Crystal; Space group; expt.; Functional; Computed band gap [eV]
calcium tin iodide (CaSnI4); P2/m; -; DD-r2SCANH with spin-orbit coupling; 3.60
Lu-Y-Pd compound Lu3Y4Pd4; I4/mmm; -; DFT (r2SCAN); 0.00
silver tetrafluoroaurate; Cmc21; -; hybrid DFT (HSE06); 2.75
Ca3ZnO4; P3121; -; hybrid DFT (HSE06); 4.36
tin germanide (SnGe9); I-4; Ge0.9Sn0.1 (alloy, Fd-3m): smallest direct gap 0.53 eV (film, 59 nm, 82 K, photovoltage spectroscopy); hybrid DFT (HSE06); 0.62
Cs3Li2SiSe2; P-42m; -; hybrid DFT (HSE06); 2.10
indium aluminum arsenide (In4AlAs5); I-4m2; -; hybrid DFT (HSE06); 0.74
silver beryllium gold oxide (AgBe6Au11O24); P-1; -; DD-r2SCANH with spin-orbit coupling; 2.39